With WC, we obtain for cubic SnZn6O8 (space group Fm-3m) a hole eff. mass (directional harmonic avg.) of 0.820 mₑ.

With r²SCAN, we obtain for β-germanium(IV) nitride (space group P6_3/m) a computed band gap of 2.60 eV.

With GGA-PBEsol, we obtain for monoclinic ordered Sn0.5Si0.5O2 (space group P2) a computed lowest direct bandgap of 2.681 eV.

Calculations on GdPrReB2 (space group Pnma) with PBE+U yield a volume per atom of 19.8 Å^3/atom.

Calculations on cubic PbNaLi2 (space group Fm-3m) with GGA-PBEsol (remark: without LO-TO splitting) yield a highest-frequency Γ mode without LO–TO splitting of 279 1/cm.

With DFT-LDA, we obtain for ScGe2InTe5 (space group P3m1) (remark: doubtful) a DOS within ~0.2 eV of E_F of 0.168 states/eV per atom.

With rigid-ion Morse (force field), we obtain for tetragonal BST50 (space group P4/mmm) a lowest optical phonon frequency at Γ (imaginary shown as negative) of 113.4 1/cm.

With GGA-PBE, we obtain for hexagonal Nb5N6 (space group P6_3/mcm) (-1.6% biaxial strain in the (10-10) plane) a length of lattice vector c of 10.24 Å, a crystal density of 7.564 g/cm3, an average nearest-neighbour interatomic distance of 2.131 Å, a d_min(Nb–first shell) of 2.116 Å, a largest Nb–ligand distance in the first coordination shell of 2.199 Å and an ε_⊥ (normal to the (10-10) plane) of 1.146 %. Measurements on unstrained Nb5N6 (P63/mcm) find a = 5.193, c = 10.38 Å (diffraction).

Calculations on monoclinic CSi2O6 (space group C2) with GGA-PBEsol yield a mean distance d_avg of the 4 nearest atoms from the C site of 1.385 Å.

With PW91, we obtain for a two-dimensional (2D) nanosheet of BiGe2SbS5 (remark: doubtful) a valence band maximum below the vacuum level of 5.50 eV.

With GGA-PBEsol, we obtain for a two-dimensional (2D) nanosheet of platinum(IV) sulfide (+1% biaxial strain in its plane) (remark: doubtful: the k-points may have missed a band edge, or a crossing of bands) a CBM effective mass of 0.36 mₑ.

With GGA-PBE, we obtain for HfTiVN3 (space group P3m1) (+1.6% biaxial strain in the (10-10) plane) a DOS within ~0.2 eV of E_F of 0.520 states/eV per atom, a strain energy of 8.009 meV atom⁻¹ and an avg. in-plane stress (+ = tension) of 7.920 GPa.

Calculations on orthorhombic ordered Hf0.25Zr0.75S2 (space group Cmmm) with r²SCAN yield a crystal density of 4.848 g/cm3, an average nearest-neighbour interatomic distance of 2.667 Å, a unit cell dimension a of 8.540 Å, a cell parameter along the b axis of 12.50 Å, a length of lattice vector c of 4.547 Å and a mean distance d_avg of the 4 nearest atoms from the S site of 2.703 Å.

With PBE+D3(BJ), we obtain for monoclinic ordered Hf0.5Zr0.5Cl4 (space group P2) (at 2 GPa) a unit cell dimension a of 6.054 Å, a cell parameter along the b axis of 7.050 Å, a length of lattice vector c of 6.070 Å, a crystal density of 3.757 g/cm3, an average nearest-neighbour interatomic distance of 2.378 Å and a d_min(Zr–first shell) of 2.311 Å.

Calculations on MgCu4O5 (space group R-3m) with GGA-PBE yield a crystal density of 6.194 g/cm3, an average nearest-neighbour interatomic distance of 2.118 Å, a unit cell dimension a of 3.014 Å, a length of lattice vector c of 36.66 Å and a mean distance d_avg of the 6 nearest atoms from the Cu site of 2.132 Å.

Calculations on orthorhombic GeS (space group Pnma) with GW (G₀W₀@PBE) yield a computed lowest direct bandgap of 1.562 eV. In the lab, it shows a smallest direct gap of 1.6 eV (single crystal, room-temperature absorption).